First-principles data

Formula & Symmetry & System & Functional & Remark & Result & measured \\
\hline
Cs$_{2}$UO$_{4}$ & I4/mmm & - & r2SCAN & - & formation energy -2.84 eV/atom & formation enthalpy = -1926.3 kJ/mol (298 K) \\
chalcopyrite ZnSiP2 & I-42d & - & DD-r2SCANH with spin-orbit coupling & - & computed energy band gap 2.06 eV & band gap = 2.07 eV (experimental pseudodirect gap quoted from Landolt-Börnstein) \\
Mg$_{2}$ScSbO$_{6}$(2$\bar{1}$$\bar{1}$6) surface & R$\bar{3}$ & - & r2SCAN & - & ionization potential 5.84 eV & - \\
Ca$_{3}$Hf$_{5}$Zr$_{2}$N$_{10}$ & R$\bar{3}$m & - & r2SCAN & - & K$_{0}$ 212 GPa & - \\
InCrO$_{3}$(121) surface & Pnma & - & r2SCAN+U & - & ionization potential 5.54 eV & - \\
BaCaScGaSnO$_{3}$(001) surface & P4/nmm & - & r2SCAN & - & specific surface energy 0.61 J/m² & - \\
Cu(NO3)2 & Pbca & - & r2SCAN+U+rVV10 & the magnetic order is undecided & highest magnetic moment on any atom 0.72 μB; saturation magnetisation μ_0M_s 0.00 T; E(lowest non-FM order) − E(FM) -1 meV per magnetic atom & - \\
Ba$_{3}$O$_{2}$(O$_{2}$) & P6$_{3}$mc & (0001) facet & r2SCAN & may be polar & specific surface energy 0.48 J/m² & - \\
KNiH$_{9}$C$_{2}$O$_{10}$ & P$\bar{1}$ & point defect $\mathrm{V_{O}}^{0}$ & r2SCAN+U & - & vacancy-induced change in total magnetic moment 0.00 μB & - \\
Na2Sr3CaZn5Si5 & R3m & (0001) surface & r2SCAN+rVV10 & - & specific surface energy 0.26 J/m² & - \\
Cr$_{8}$Mn & I4/mmm & face: (0 0 1) & r2SCAN & - & area-averaged γ of the equilibrium crystal shape (ECS) 2.35 J/m²; equilibrium crystal shape (ECS) flatness 1; crystal elongation from the Wulff construction 1; formation energy ΔE$_{f}$ for a 5 nm crystallite 0.262 eV/atom; contribution of {001} to the surface area of the equilibrium crystal shape (ECS) 10 % & - \\
NaLa$_{7}$Ta$_{7}$IO$_{32}$(010) surface & P1 & - & r2SCAN & may be polar & specific surface energy 1.20 J/m² & - \\
TlNb$_{12}$WO$_{33}$ & Pmmm & - & r2SCAN & the magnetic order is undecided & highest magnetic moment on any atom 0.35 μB; saturation magnetisation μ_0M_s 0.02 T; absolute DOS spin polarization at E$_{F}$ 100 %; E(lowest non-FM order) − E(FM) 0.0 meV per magnetic atom & - \\
Sr8Ga16S31 & P1 & - & the study of doping limits (r2SCAN, against HSE06's band edges) & - & depth of the n-type pinning level below the bottom of the conduction band 0.89 eV; p-type dopability limit above the valence band edge 0.47 eV; larger of the n-type and p-type doping limits 0.89 eV & - \\
NiIr$_{3}$Pt$_{3}$Ag$_{3}$ & R$\bar{3}$m & - & r2SCAN & - & shear modulus 79 GPa; elastic modulus 210 GPa & - \\
Hf$_{2}$B$_{2}$O$_{7}$ & Pmn2$_{1}$ & - & a learned potential, on a structure that the potential relaxed and DFT didn't & - & equilibrium volume V$_{0}$ from ML force field relaxation only (no DFT relaxation) 9.59 Å3/atom; MLIP formation energy (MLIP-relaxed structure, no DFT relaxation) -3.276 eV/atom; MLIP energy above competing phases (MLIP-relaxed structure, no DFT relaxation) 102 meV/atom & - \\
Ca$_{3}$SnBr$_{8}$ & R$\bar{3}$m & - & HSE06 & - & computed energy band gap 3.06 eV & - \\
Na$_{2}$TiN$_{2}$ & C2/c & - & GW (G₀W₀@r2SCAN) & - & computed energy band gap 3.32 eV & - \\
Ta$_{4}$WMo$_{2}$As$_{2}$(001) surface & I4/mmm & - & r2SCAN+rVV10 & - & specific surface energy 0.63 J/m² & - \\
CaSnTe$_{2}$(01$\bar{1}$4) surface & P$\bar{3}$m1 & - & r2SCAN+rVV10 & - & specific surface energy 0.49 J/m² & - \\
Pb$_{2}$CdS$_{3}$ & C2/m & - & r2SCAN+rVV10 & - & K$_{0}$ 66 GPa & - \\
MoO$_{3}$ & P6$_{3}$cm & - & r2SCAN & - & computed energy band gap 2.37 eV & MoO3 (Pnma): band gap = 2.9 eV \\
Mg$_{4}$Zn$_{2}$As$_{2}$Te$_{3}$(01$\bar{1}$8) surface & R$\bar{3}$m & - & r2SCAN+rVV10 & - & specific surface energy 0.66 J/m² & - \\
LiOH·H$_{2}$O & Ama2 & - & r2SCAN+rVV10 & - & K$_{0}$ 42 GPa & - \\
Cs2HfNiAs2 & P-4m2 & - & r2SCAN+rVV10 & the magnetic order is undecided & highest magnetic moment on any atom 0.35 μB; saturation magnetisation μ_0M_s 0.02 T; absolute DOS spin polarization at E$_{F}$ 20 %; E(lowest non-FM order) − E(FM) -2.7 meV per magnetic atom & - \\
Ca$_{2}$Pd$_{2}$Sb & Immm & - & PBEsol & - & shear modulus 32 GPa; elastic modulus 83 GPa & - \\
Tl$_{4}$Zr$_{2}$Si$_{3}$O$_{12}$ & R$\bar{3}$c & - & r2SCAN & - & shear modulus 53 GPa; elastic modulus 137 GPa & - \\
CaPa$_{2}$CO$_{4}$ & R$\bar{3}$m & - & r2SCAN & - & ion-clamped dielectric constant (r²SCAN) 7.47 & - \\
Al15Ti8IrO40 & P1 & - & HSE06 & - & computed band gap including spin-orbit coupling 2.20 eV; density 4.10 g/cm3; energy above the lowest-energy combination of other phases 46 meV/atom & - \\
ScGe$_{2}$(150) surface & Cmcm & - & r2SCAN & - & work function φ 4.30 eV & - \\
Sc$_{5}$Pd$_{4}$Pt$_{5}$ZnSn$_{4}$(11$\bar{2}$1) surface & P3m1 & - & r2SCAN & - & specific surface energy 1.38 J/m² & - \\
MgZnGeO4 & P4122 & - & HSE06 & - & total magnetic moment per atom 0.00 Bohr magnetons per atom & - \\